NbTa$_{5}$N$_{3}$ (Cm, monoclinic), biaxially strained by +1% in the (001) plane by LAK -> electronic DOS in a window of about ±0.2 eV centered on the Fermi energy 0.321 states/eV per atom
Ta2NbMoP4 (P3m1), +4.5% biaxial strain in the (0001) plane by AM05 -> electronic DOS in a window of about ±0.2 eV centered on the Fermi energy 0.275 states/eV per atom, E$_{strained}$ − E$_{unstrained}$ 52.95 meV/atom, direction-averaged in-plane stress σ$_{ip}$ (positive for tension) 11.96 GPa
nickel (Ni) (I4/mmm, tetragonal) by r2SCAN -> electronic DOS in a window of about ±0.2 eV centered on the Fermi energy 1.030 states/eV per atom, ⟨v$_{F}$⟩ 4.155 10⁵ m/s, highest spin moment of any atom 0.741 μ_B [experiment: Ni (Fm-3m): ordered moment = 0.6 μB (for Ni, reduced to saturation at 0 K)]
beta-nickel monoaluminide, +2% [110] uniaxial strain by PBEsol -> electronic DOS in a window of about ±0.2 eV centered on the Fermi energy 0.415 states/eV per atom, ⟨v$_{F}$⟩ 7.033 10⁵ m/s, E$_{strained}$ − E$_{unstrained}$ 3.798 meV/atom, tension-positive uniaxial stress 5.056 GPa